Simulation summary

Formula	Symmetry	Case	lab value	Theory	Remark	Work function [eV]
TiGeSi	-	(001) film, about 9 Å thick (on the ordered crystal's own axes)	-	SCAN	-	3.90
TiPtSe2Te2	Pm, monoclinic	2D form, 1L	-	r2SCAN+rVV10	doubtful	4.39
lanthanum boride (LaB6)	Pm-3m, cubic	(110) facet, film 5.8 angstroms in thickness	work function = 2.84 eV (single crystal, (110) face, 300 K, field-emission retarding potential)	DFT-PBEsol	-	4.96
Nb2C	P-3m1	(10-10) surface, 16.3 Å film	-	revPBE	-	2.58
intermetallic Mg2Zn(001)	C2/c, monoclinic	film 12.5 angstroms in thickness	-	DFT-PBE	-	3.82
HfTiN	Pmn21	(100) surface, 4.7 Å film	-	DFT-PBEsol	-	3.54
intermetallic RuNi	-	thin film exposing the (101) face, approximately 8 Å thick, {111} in cubic notation, with silver replacing the outermost nickel	-	DFT (r2SCAN)	-	4.51
Heusler Ni2MgSn(110)	-	film 8.6 angstroms in thickness	-	DFT-PBE	-	4.18
intermetallic PdIn2(010)	I4/mmm, tetragonal	film 3.7 angstroms in thickness	-	optB88-vdW	-	3.67
intermetallic FeRh	-	thin film exposing the (110) face, about 8 Å thick, with magnesium in place of the outermost iron	-	DFT-PBEsol	-	4.20
intermetallic Al2Cu	-	thin film exposing the (110) face, about 12 Å thick, with indium in place of the outermost aluminum	-	DFT-PBE	-	4.19
vanadium tin sulfide (VSnS4)	C2/m, monoclinic	2D form, 2-layer-thick film	-	DFT-PBEsol	-	6.01
hafnium tungsten titanium carbide (Hf2WTiC4)	C2/m, monoclinic	(010) facet, film 4.8 angstroms in thickness	-	DFT-PBE	-	3.81
titanium tantalum oxide (TiTaO4)	I41md, tetragonal	(110) facet, film 7.1 angstroms in thickness	-	DFT-PBEsol	-	4.38
GaSe	-	neutral Ga-on-Se antisite in a sheet, 36-atom cell	-	DFT (LDA)	doubtful	5.10
tantalum tungsten nitride (TaWN2)	Imm2, orthorhombic	(100) facet, film 5.8 angstroms in thickness	-	DFT-PBE	-	4.49